Computed values

Compound & Symmetry & System & Theory & Remark & Result & measured \\
\hline
Au & Fm-3m & - & optB88-vdW & - & bulk modulus 142 GPa & bulk modulus 165 GPa (typical value) \\
K$_2$Mn(SO$_4$)$_2$·2H$_2$O & P$\bar{1}$ & - & r2SCAN0 & - & calculated band gap 7.2 eV & - \\
γ-WO$_3$ & - & - & HSE06 & - & volume 14 Å³ per atom & volume 13.24 Å³/atom (diffraction) \\
Tb3Fe5O12 & Ia-3d & - & HSEsol & 4f moments left out & spin moment of Fe 3.99 μB & - \\
Mg$_3$Al$_2$Si$_3$O$_{12}$ garnet & - & - & vdW-DF3-opt2 & without LO-TO splitting & highest zone-center phonon 1034 cm⁻¹ & - \\
Bi$_2$Hg$_3$S$_2$Cl$_8$ & C2/m & - & r2SCANh & - & volume 27 Å³ per atom & volume 26.40 Å³/atom (293 K, diffraction) \\
NaI & Fm$\bar{3}$m & - & revPBE & without LO-TO splitting & highest zone-center phonon 87 cm⁻¹ & NaI (Fm-3m): highest zone-centre phonon 115 cm⁻¹ (film, far-infrared transmission) \\
Cu6Sn5 & C2/c & - & vdW-DF-cx & - & volume 18 Å³ per atom & volume 17.78 Å³/atom (diffraction) \\
Mn$_3$Ta$_2$O$_8$ & I4$_1$/a & - & AM05 & - & calculated band gap 1.5 eV & - \\
tetragonal KBH$_4$ & - & - & revPBE & - & lattice constant a 4.907 Å; lattice constant c 6.877 Å & a = 4.684, c = 6.571 Å (low-temperature tetragonal, below 197 K) \\
Cs$_2$CuCl$_4$ & Pnma & - & HSEsol & - & calculated least direct gap 2.49 eV & - \\
A15 Cr$_3$Ir & - & - & vdW-DF2 & - & spin moment of Cr 1.26 μB & - \\
rocksalt LiBr & - & using the r²SCAN-relaxed structure & G0W0 from r2SCAN, plus r2SCAN's shift by spin-orbit coupling & - & calculated least direct gap 7.59 eV & band gap 7.6 eV (NaCl structure) \\
rock-salt MnO & Fm-3m & on the r2SCAN+U structure & HSE06 & - & calculated band gap 2.9 eV & band gap 4.13 eV (powder, UV-vis spectroscopy) \\
double perovskite Ca$_3$WO$_6$ & - & - & r²SCAN & - & cohesive energy 6.19 eV per atom & - \\
La$_4$Cu$_6$MnS$_{10}$ & P$\bar{1}$ & - & B3LYP & in its own antiferromagnetic order & magnetic moment 0.0 μB per atom & - \\